formula & space group & case & functional & cell volume per atom [Å3/atom] & experiment \\
\hline
Ag2Al & P-62m & - & r2SCAN-L & 17 & - \\
Sc$_2$O$_2$Se & P$\bar{3}$m1, trigonal & -3% uniaxial strain along [0001] & r²SCAN & 14 & - \\
Lu$_3$MgO & Pm$\bar{3}$m, cubic & - & MACE-MPA-0 (machine-learned potential) & 21 & - \\
CuAu-type InCuTe$_2$ & - & - & PET-MAD-S 1.6 (machine-learned potential) & 30 & InCuTe2 (I-42d): volume = 29.33 Å³/atom (diffraction) \\